{"formula": "PbHg2ZnTe4", "sg": "P-4m2, #115", "xc": "MS-B86bl", "calculated E_g (direct) [eV]": 0.595}
{"formula": "Cs2CaCd2Se4", "sg": "C2/m", "xc": "DD-r2SCANH", "calculated E_g (direct) [eV]": 3.225}
{"formula": "BeHgMg2S4", "sg": "R3m, #160", "xc": "HSE06", "calculated E_g (direct) [eV]": 2.323, "directionally averaged hole effective mass (harmonic mean) [mₑ]": 0.551, "shear modulus (VRH average) [GPa]": 20.37, "E_Hill [GPa]": 55.23, "C11 [GPa]": 86.49, "C12 [GPa]": 46.96}
{"formula": "AlB3N4", "sg": "P-4m2, #115", "case": "under biaxial strain of +3.6% in the (001) plane", "xc": "B1WC", "calculated E_g (direct) [eV]": 4.239}
{"formula": "InGa3Al2P6", "sg": "Cm, #8", "xc": "HSE06", "calculated E_g (direct) [eV]": 2.332}
{"formula": "Ca6Se3S2", "sg": "C2/m, #12", "xc": "HSE06", "calculated E_g (direct) [eV]": 0.980}
{"formula": "SrGeSe2", "sg": "Cm, #8", "xc": "vdW-DF-C09", "calculated E_g (direct) [eV]": 1.281}
{"formula": "K4ZnSb2", "sg": "R-3m, #166", "case": "under biaxial strain of -2% in the (10-10) plane", "xc": "HSE06", "calculated E_g (direct) [eV]": 1.550, "strain-induced change in total energy [meV/atom]": 3.516, "average of the two in-plane principal stresses (tension taken as positive) [GPa]": -0.653}
{"formula": "B1 aluminium nitride", "xc": "TASK", "calculated E_g (direct) [eV]": 7.618, "experiment": "AlN (F-43m): smallest direct gap 5.93 eV (film, spectroscopic ellipsometry)"}
{"formula": "tetrafluorosilane (SiF4)", "sg": "I-43m, #217", "case": "at 8 GPa", "xc": "HSE06+D3", "calculated E_g (direct) [eV]": 11.28}
{"formula": "HfSnO4", "sg": "Cmmm, #65", "case": "at 6 GPa", "xc": "SCAN", "calculated E_g (direct) [eV]": 3.163}
{"formula": "Ca2SnGeSe4", "sg": "P2/m, #10", "xc": "DD-PBE0", "calculated E_g (direct) [eV]": 1.459}
{"formula": "Cu2ZnSnS2Te2", "sg": "Fmm2, #42", "case": "at 8 GPa", "xc": "HSE06", "calculated E_g (direct) [eV]": 0.661}
{"formula": "ordered K0.2Na0.8F", "sg": "R-3m, #166", "xc": "DD-r2SCANH+SOC", "calculated E_g (direct) [eV]": 12.59}
{"formula": "K2TiTeO6", "sg": "Fm-3m, #225", "xc": "HSE06", "calculated E_g (direct) [eV]": 2.997}
{"formula": "BiHBr2", "sg": "P63/mmc, #194", "case": "same cell size and shape as YHBr2", "xc": "LDA", "calculated E_g (direct) [eV]": 0.472}